Simulation summary

| compound | space group | system | theory | remark | result | measured |
|---|---|---|---|---|---|---|
| CoCu2 | - | (0001) slab, ≈13-Å-thick layer, film plane {111} in the underlying cubic frame | rVV10 | - | N(E) within ~0.2 eV of EF 0.842 states/eV per atom; spin polarisation of the electronic states near the Fermi level -57.67 %; maximum local spin moment 1.595 μB | - |
| monoclinic TiGe2O6 | No. 5 | - | DFT-PBE | - | average bond length from Ge to its 4 closest atoms 1.765 angstrom; average bond length from Ti to its 4 closest atoms 1.818 angstrom | - |
| hexagonal LaCu3Pt2 | No. 191 | - | DFT-r2SCAN | - | calculated VBM–CBM gap 0.00 eV | - |
| GaAlN2 | P3m1 | - | SevenNet-0 (machine-learned potential) | - | atomic volume 11.2 Å3/atom | - |
| cubic copper monotelluride | No. 225 | (110)-oriented surface, slab thickness = 5.7 Å | DFT (LDA) | - | WF 4.95 eV | - |
| CuSnO2 | P4mm | sheet, 1 layer | rev-vdW-DF2 | doubtful | cleavage energy Ecl 0.26 J/m2 | - |
| monoclinic In4HfGeSi2O14 | No. 8 | - | DFT-PBEsol | - | E_f -2.24 eV atom⁻¹ | - |
| monoclinic ordered Ta0.8Nb0.2C | No. 12 | - | LAK | - | N(E) within ~0.4 eV of EF 0.310 states/eV per atom | - |
| gamma-silicon nitride | No. 227 | - | DFT-PBE | doubtful | E_f -0.95 eV atom⁻¹ | formation enthalpy = -776 kJ/mol (powder, oxide melt drop solution calorimetry) |
| monoclinic RbNbSe3 | No. 6 | - | DFT-PBEsol | - | lattice constant a 5.291 angstrom; cell parameter along the b axis 4.827 angstrom; c lattice constant 5.291 angstrom | - |
| NiAs-type zirconium monotelluride | No. 194 | - | DFT-PBEsol | doubtful | mean carrier speed at the Fermi energy 3.372 10⁵ m/s | - |
| Mo2VS4Se2 | Cm | - | DFT-r2SCAN | - | N(E) within ~0.2 eV of EF 0.379 states/eV per atom | - |
| monoclinic ordered Sb2Se0.5Te2.5 | No. 12 | neutral interstitial Sb, 30-atom supercell, referenced to the pure elements | PET-OMat-S+D3(BJ) (machine-learned potential) | - | formation energy 1.62 eV | - |
| tetragonal Pb3S2Se | No. 139 | (110)-oriented surface, slab thickness = 6.1 Å | DFT-PBE | doubtful | surface energy per unit area 0.09 J/m2 | - |
| MnFeNi2 | P4/mmm | (110) surface, 3.7 Å film | DFT-PBE | - | surface energy per unit area 1.99 J/m2 | - |
| O1-cobalt dioxide | - | - | PBE+D3(BJ) | - | mean carrier speed at the Fermi energy 1.520 10⁵ m/s | - |